Q: What does r²SCAN give for NiUSb2 in P4/nmm?
A: The max. atomic moment is 2.40 μB, the μ0M is 0.00 T, the magnitude of the spin polarisation of the Fermi-level density of states is 0.0 % and the min(E_non-FM) − EFM is -42 meV per magnetic atom.

Task: estimate the r²SCAN+rVV10 result for LaPdSbO6 in P312.
Answer: heat of formation -1.96 eV/atom

Q: What does r²SCAN give for RhFeO3 in R3c?
A: The heat of formation is -1.28 eV/atom.

Task: estimate the r²SCAN result for TiRb3Cl2F4 in P4/mmm.
Answer: heat of formation -2.98 eV/atom

Q: What does r²SCAN give for TbCuO2 in R-3m?
A: The density is 6.80 g/cm3 and the decomposition energy (negative if stable) is 22 meV per atom.

Q: What does r²SCAN+rVV10 give for K11Nb11V6O48 in P-3m1?
A: The magnetic moment is 0.00 μB/atom.

Q: What does r²SCAN+rVV10 give for RbFeBr4 in I41/a?
A: The magnetic moment is 0.00 μB/atom.

Task: estimate the r²SCAN result for Fe2NpGe2 in C2/m.
Answer: heat of formation -0.34 eV/atom

Experimentally, FeO2H (Cmc21) has a volume of 9.31 Å³/atom (diffraction).
Q: What does r²SCAN+U give for gamma-FeO2H in Cmc2_1?
A: The average volume per atom is 9.3 Å³ per atom.

Task: estimate the r²SCAN result for VMn3PN5 in P2_1.
Answer: density 4.68 g/cm3, decomposition energy (negative if stable) 49 meV per atom and atomisation energy per atom 4.92 eV/atom

Q: What does r²SCAN give for BaSrRh3Au in R3m?
A: The max. atomic moment is 0.39 μB, the μ0M is 0.00 T, the magnitude of the spin polarisation of the Fermi-level density of states is 0.0 % and the min(E_non-FM) − EFM is -12 meV per magnetic atom.

Q: What does r²SCAN+rVV10 give for GeBr in P-3m1?
A: The magnetic moment is 0.00 μB/atom.

Experimentally, Pb3O4 (P42/mbc) has a refractive index of 2.42 (at 589 nm) and a size of the birefringence of 0.01 (tetragonal, at 589 nm).
Q: What does an independent-particle absorption spectrum (r²SCAN, shifted to HSE06's gap) give for Pb3O4 in P4_2/mbc (gap: HSE06, wavelength: 589, thickness: 500)?
A: The calculated optical absorption edge minus bandgap is 0.09 eV, the RI at 589 nm is 2.47 and the birefringence at a wavelength of 589 nm is 0.105.

Q: What does r²SCAN give for FeVB2 in Imma?
A: The max. atomic moment is 1.92 μB, the μ0M is 0.68 T, the magnitude of the spin polarisation of the Fermi-level density of states is 6 % and the min(E_non-FM) − EFM is 8 meV per magnetic atom.

As measured, BaCu3V2O10H2 (C2/m) has a volume of 11.64 Å³/atom (diffraction).
Task: estimate the r²SCAN result for vesignieite BaCu3V2O10H2 in C2/m.
Answer: average volume per atom 11.6 Å³ per atom

Task: estimate the HSE06+D3 result for Ag(IO3)2 in P21/c.
Answer: max. atomic moment 0.51 μB and μ0M 0.00 T

Q: What does r²SCAN+rVV10 give for Tl2PbCr2O8 in R-3m?
A: The G-modulus is 12 GPa and the modulus of elasticity in tension is 34 GPa.

Q: What does r²SCAN give for KBaLuB2O6 in R3m?
A: The magnetic moment is 0.00 μB/atom.

Task: estimate the HSE06 result for GeSi2O6 in C2.
Answer: calculated smallest direct gap 6.99 eV

Task: estimate the r²SCAN result for Pb3Ni2Mg12 in I4/mmm.
Answer: average volume per atom 21.5 Å³ per atom

As measured, Fe3O4 (Fd-3m) has a volume of 10.57 Å³/atom (diffraction).
Task: estimate the HSE06 result for Fe3O4 in C2/m.
Answer: average volume per atom 10.7 Å³ per atom

Task: estimate the r²SCAN result for CdC2O5 in C2.
Answer: average volume per atom 11.5 Å³ per atom

Task: estimate the r²SCAN+rVV10 result for BeGeP2 in I-42d.
Answer: density 3.44 g/cm3, decomposition energy (negative if stable) -41 meV per atom and atomisation energy per atom 4.10 eV/atom

Task: estimate the r²SCAN result for HfKF5 in Pnma.
Answer: heat of formation -3.77 eV/atom

Task: estimate the r²SCAN result for CrCoB8 in P21212.
Answer: magnetic moment 0.00 μB/atom

Q: What does r²SCAN give for TlPaWO6 in Ima2?
A: The average volume per atom is 18.1 Å³ per atom.

Task: estimate the r²SCAN result for In2Au4Sm in I4/mmm.
Answer: density 13.50 g/cm3, decomposition energy (negative if stable) 48 meV per atom and density of states at the Fermi level 0.28 per eV per atom

Q: What does PBE give for NbCa3NaN4 in P-1 (ISPIN = 1)?
A: The calculated smallest direct gap is 1.99 eV.

Q: What does PBE give for UAuTe2 in P3m1?
A: The average volume per atom is 32.0 Å³ per atom.

Q: What does PBE give for Al4RhNi in R-3m?
A: The average volume per atom is 16.1 Å³ per atom.

Q: What does r²SCAN give for Pd6Au2B in Fm-3m?
A: The density is 13.03 g/cm3, the atomisation energy per atom is 4.39 eV/atom and the density of states at the Fermi level is 0.29 per eV per atom.

Q: What does r²SCAN+rVV10 give for RbCoOBr2 in Pbcm?
A: The density is 4.18 g/cm3, the decomposition energy (negative if stable) is 91 meV per atom and the atomisation energy per atom is 3.65 eV/atom.